First-principles data

Q: What does r2SCAN+U give for Cu2ScO4 (C2/c)?
A: The theoretical E_gap is 0.83 eV.

Q: What does r2SCANh give for TiTaSbO6 (Cc)?
A: The theoretical E_gap is 3.55 eV.

Q: What does DD-r2SCANH with spin-orbit coupling give for CsLaZnTe3 (Cmcm)?
A: The theoretical E_gap is 2.55 eV.
When CsLaZnTe3 (Cmcm) is measured, the band gap is 2.12 eV (orthorhombic, approximate).

Task: estimate the hybrid DFT (HSE06) result for Sr2GaSbO6 (I4/m).
Answer: theoretical E_gap 3.32 eV
Experiment gives Sr2GaSbO6 (I4/m) a band gap of 3.52 eV (powder, 295 K, diffuse reflectance).

Task: estimate the DFT-PBEsol result for Sc2CoCuSn2 (P3m1).
Answer: theoretical E_gap 0.00 eV

Task: estimate the hybrid DFT (HSE06) result for Mo2SbAs3O12 (Pm).
Answer: theoretical E_gap 3.12 eV

Q: What does hybrid DFT (HSE06) give for Ba2Sr2As2O (I4/mmm)?
A: The theoretical E_gap is 1.19 eV.

Q: What does hybrid DFT (HSE06) give for BaGaF5 (P212121)?
A: The theoretical E_gap is 8.61 eV.

Q: What does hybrid DFT (HSE06) give for K2SiAs2 (Ibam)?
A: The theoretical E_gap is 1.72 eV.

Q: What does hybrid DFT (HSE06) give for LuCuO2 (R-3m)?
A: The theoretical E_gap is 3.91 eV.

Task: estimate the hybrid DFT (HSE06) result for Na2HfSi2O7 (P-1).
Answer: theoretical E_gap 6.48 eV

Q: What does hybrid DFT (HSE06) give for SrThV2O8 (I-4m2)?
A: The theoretical E_gap is 4.67 eV.